YAl5As5Se (#1) | DFT-HSE06 | theoretical electronic band gap: 0.0 eV
La2FeIr4Ge3 (#115) | DFT-r2SCAN (remark: not the ground state) | softest optical mode frequency at q = 0 (negative if unstable): 62.31 1/cm
CsCaI3 (#63), in the unit cell of CsPbI3 | DFT-r2SCAN | theoretical lowest direct bandgap: 4.080 eV
In3Se2S (#156), at a pressure of 3 GPa | HSE06+D3 | a: 3.901 angstrom | lattice parameter c: 23.95 angstrom | ρ: 5.623 g/cm³ | average distance from each atom to its closest neighbor: 2.569 angstrom | minimum distance from In to its nearest neighbors: 2.510 angstrom | longest In–X distance (X = first-shell neighbor): 2.749 angstrom
Ba2HfTaO6 (P4/mmm) | DFT-PBEsol | elastic constant C33: 372.5 GPa | elastic constant C44: 78.35 GPa | ν_VRH: 0.275 | longitudinal acoustic velocity (polycrystalline average): 6.003 km s⁻¹ | polycrystalline transverse sound velocity: 3.347 km s⁻¹ | Debye characteristic temperature from elastic data: 461.7 K
MgYAu2 (#123) | PBEsol+SOC | theoretical electronic band gap: 0.0 eV
NbTaTi2O8 (#21) | LAK | DOS within ~0.4 eV of E_F: 0.379 states/eV per atom | spin polarization near E_F: 84.71 % | maximum spin magnetic moment on a single atom: 0.590 μB
Pd2Co3Pt2Ni (#119), under biaxial strain of +0.75% in the (100) plane | EAM (force field) | volume: 13 A^3/atom
YSc3In2N6 (#38), under biaxial strain of -3.6% in the (001) plane | rSCAN | hole effective mass (harmonic mean over directions): 0.524 m₀ | energy relative to the unstrained structure: 39.79 meV per atom | mean biaxial stress (tension positive): -14.37 GPa
BaYb2NiO5 (#71), ε = +1.5% along [001], all other strain components zero | DFT-PBEsol (remark: doubtful) | energy relative to the unstrained structure: 2.237 meV per atom | stress along the uniaxial loading direction (positive for tension): 3.830 GPa
Ga2Al2NP3 (#8), under biaxial strain of +2% in the (100) plane | DFT-HSE06 | volume: 18 A^3/atom
Hf2VS4Se2 (#156) | PBEsol+DMFT | maximum long-time d-shell magnetic moment in the paramagnetic phase: 0.685 μB | largest instantaneous d-electron local moment: 1.895 μB | quasiparticle mass renormalization: 1.731
Ag2Hg2TiS4 (#121) | DFT-PBEsol | volume: 21 A^3/atom
CuNb13O33 (C2/m), +1.5% biaxial strain in the (100) plane | PET-MAD-S 1.6 (machine-learned potential) | volume: 14 A^3/atom; vs measured: unstrained CuNb13O33 (C2/m): volume = 14.04 Å³/atom (294 K, diffraction)
TlYbBr3 (#221) | DFT-HSE06 (remark: doubtful: two programs disagree under PBEsol; 4f levels left out) | theoretical electronic band gap: 4.4 eV
AuPdNiGa (#47) | DFT-HSE06 (remark: doubtful: it includes the strain energy of another functional's geometry) | enthalpy of formation: -0.4 eV per atom
GeSnS2Te2 (#164) | DFT (LDA) (remark: doubtful) | DOS within ~0.2 eV of E_F: 0.477 states/eV per atom
HgMgSeTe (#160) | PET-OMat-S (machine-learned potential) | B_0: 37 GPa
Y4CuAuZn2 (#25) | DFT-HSE06 (remark: doubtful: it includes the strain energy of another functional's geometry) | enthalpy of formation: -0.5 eV per atom
Mg6GeO8 (#225), under biaxial strain of +1.6% in the (001) plane, other dimensions fixed | DD-r²SCANH | theoretical lowest direct bandgap: 7.741 eV
Cd5Hg3Se6Te2 (#160) | MS-PBEl (remark: doubtful: it includes the strain energy of another functional's geometry) | enthalpy of formation: -0.4 eV per atom
WCrNi (#74), under biaxial strain of +2% in the (010) plane | DFT-r2SCAN | a: 4.659 angstrom | cell length b: 4.665 angstrom | lattice parameter c: 6.963 angstrom | ρ: 12.93 g/cm³ | average distance from each atom to its closest neighbor: 2.467 angstrom | minimum distance from Cr to its nearest neighbors: 2.329 angstrom
CuMn3Ag2 (Pm) | PET-OMat-S (machine-learned potential) (remark: doubtful; without LO-TO splitting) | maximum zone-center phonon frequency (no LO-TO splitting): 217 1/cm
PuCl3 (#176) | SevenNet-0 (machine-learned potential) | enthalpy of formation: -2.1 eV per atom; vs measured: formation enthalpy = -229.8 kcal/mol, or -2.491 eV/atom (298 K)